Calculated properties

Experimentally, GaSb (F-43m) has a band gap of 0.75 eV (zincblende, 300 K, direct). With GW (G0W0@r²SCAN), we obtain for zinc-blende gallium(III) antimonide [F4̄3m] (start: r²SCAN) a computed band-gap energy of 0.92 eV.

With r²SCAN+rVV10, we obtain for SiAs₄Se₈ [F4̄3m] a ρ of 4.91 g/cc, a decomposition energy (negative if stable) of 49 meV per atom and an E_coh of 3.15 eV per atom.

With LDA, we obtain for Y₃₁TiAg₃₂ [Im3̄m] a ΔEf of -0.34 eV per atom.

Calculations on NaBa₃In [Cmcm] with r²SCAN+rVV10 yield a V/N of 45.9 Å³/atom.

Calculations on NdPd₄As₂ [P4₂/mnm] with r2SCAN yield a ΔEf of -0.81 eV per atom.

With r2SCAN, we obtain for a (112)-oriented surface of Ca₁₆Ge₁₅SiO₄₈ [P1̄] a surface energy of 1.34 J m⁻².

Calculations on Er₂Mo₂C₃ [C2/m] with r2SCAN (remark: 4f levels left out) yield a computed band-gap energy of 0.00 eV.

With r2SCAN, we obtain for a (101̄)-oriented surface of Cu₂InAlSeS₃ [P1] a surface energy of 0.51 J m⁻².

Calculations on a (001)-oriented surface of Ca₂VPt₇P₃ [I4̄m2] with r2SCAN yield a surface energy of 1.30 J m⁻².

Calculations on La₇InTa₈O₈N₁₆ [Cm] with HSE06 yield a ΔEf of -1.90 eV per atom.

Calculations on Y₂CuIn₈ [P4/mmm] with r2SCAN yield a magnetic moment of 0.00 μ_B/atom.

With r²SCAN+rVV10, we obtain for KSmSe₂ [R3̄m] a ρ of 4.87 g/cc and a decomposition energy (negative if stable) of -172 meV per atom.

Calculations on a (310)-oriented surface of Mg₃Rh₄As [Im3̄m] with r2SCAN yield a surface energy of 1.84 J m⁻².

Calculations on Zr2Se3 [C2/m] with r2SCAN yield a V/N of 23.2 Å³/atom.

With r2SCAN, we obtain for ReB₃ (rhenium triboride) [P6̄m2] a V/N of 8.4 Å³/atom.

With r²SCAN+rVV10, we obtain for NiAs-type PtSn [P63/mmc] a rigidity modulus of 50 GPa and a Young modulus of 136 GPa.

Calculations on a (100)-oriented surface of quaternary Heusler TiFeCoAl (spin-unpolarized) with r2SCAN (remark: may be polar) yield a surface energy of 3.42 J m⁻².

With HSE06, we obtain for RbMoO₂(AsO₄) [Fddd] a V/N of 16.4 Å³/atom.

As measured, Ga2S3 (Cc) has a bulk modulus of 49 GPa (powder, high-pressure X-ray diffraction data of Lai et al.). With r²SCAN+rVV10, we obtain for Ga₂S₃ (gallium sesquisulfide) [R3̄c] a bulk modulus K of 101 GPa.

With HSE06, we obtain for Ge₂Te₃ [P3̄] a computed band-gap energy of 1.97 eV.

Calculations on Zn on Ga's site in Ga2SnTe [I-42d] with the study of a defect (r²SCAN, against HSE06's band edges) yield an E_form (mid-gap Fermi level, growth conditions favoring the defect) of 0.53 eV.

Calculations on Hf₁₄ZrOsO₃₂ [P1] with r2SCAN yield a computed band-gap energy of 1.32 eV.

Calculations on Cu₂In₂TeS₃ [C2] with r2SCAN yield a bulk modulus K of 66 GPa.

Calculations on CsV₅Se₈ [C2/m] with r²SCAN+rVV10 yield a max. atomic moment of 1.92 μ_B, a magnetisation μ0M of 0.38 T, an absolute spin polarisation at the Fermi level of 100 % and an energetic preference for ferromagnetism over the lowest-lying alternative ordering of 13 meV per magnetic atom.

With the study of a defect (r²SCAN, against HSE06's band edges), we obtain for interstitial F in Si₂BAs [I4̄2d] an E_form (mid-gap Fermi level, growth conditions favoring the defect) of 3.10 eV and an interstitial E_f at EF = Eg/2 (elemental chemical potential) of -1.12 eV.

Calculations on Be₈CoAl₈Si₇N₂₄ [P1] with r2SCAN yield a ΔEf of -1.31 eV per atom.

In experiments on CaF2 (fluorite, Fm-3m), the surface energy is 0.45 J/m² (controlled cleavage). Calculations on a (011)-oriented surface of cotunnite-type calcium difluoride with r2SCAN yield a surface energy of 0.66 J m⁻².

Calculations on Mg₃SeS₂ [Cmc2₁] with derived from HSE06, and from the study of self-trapping (r²SCAN, with the carrier's self-interaction removed), with any spin-orbit correction yield a computed Eg (incl. any SOC shift) − STH level depth of 2.33 eV.

With r2SCAN, we obtain for Nb3Rh7 [C2/m] a ΔEf of -0.54 eV per atom.

Calculations on Ag₁₆CuHg₇Si₈O₃₂ [P2] with r2SCAN yield a bulk modulus K of 70 GPa.

Calculations on Pd₃TlH [Pm3̄m] with r2SCAN yield a ρ of 12.69 g/cc, a decomposition energy (negative if stable) of -36 meV per atom, an E_coh of 3.62 eV per atom and a DOS at EF of 0.08 per eV per atom.

Calculations on BaY₂O₄ (barium yttrium oxide) [Pnma] with G0W0@r²SCAN yield a computed smallest vertical QP gap minus fundamental QP gap (G₀W₀ without e–h interaction) of 0.00 eV.